Computed values

- Ga2AlAs3 (space group I-4m2): GGA-PBEsol (remark: without LO-TO splitting) ω$_{max}$(Γ) 372 1/cm
- C$_{2}$SiTa (space group #160): PET-OMAD-S (machine-learned potential) (remark: without LO-TO splitting) ω$_{max}$(Γ) 755 1/cm
- wurtzite ZnO (space group P63mc): PET-OMAD-S (machine-learned potential) (remark: without LO-TO splitting) ω$_{max}$(Γ) 524 1/cm; vs experiment: highest zone-centre phonon 551.7 cm⁻¹ (single crystal, 10 K, inelastic neutron scattering)
- Au$_{2}$Na (space group #227): r²SCAN (remark: without LO-TO splitting) ω$_{max}$(Γ) 204 1/cm
- zinc-blende CdS (space group F-43m), at 6 GPa: GGA-PBEsol (remark: without LO-TO splitting) ω$_{max}$(Γ) 270 1/cm; vs experiment: CdS (F-43m): highest zone-centre phonon 246 cm⁻¹ (film, 4.1 nm, 100 K, in situ resonant Raman)
- F$_{2}$HgNa (space group #166): SevenNet-l3i5 (machine-learned potential) (remark: doubtful: it relaxed to a cell whose proportions differ from the given one's by over 8%; without LO-TO splitting) ω$_{max}$(Γ) 327 1/cm
- B$_{2}$NP (space group #115): optB88-vdW (remark: without LO-TO splitting) ω$_{max}$(Γ) 908 1/cm
- antifluorite potassium monoxide: LDA (remark: without LO-TO splitting) ω$_{max}$(Γ) 246 1/cm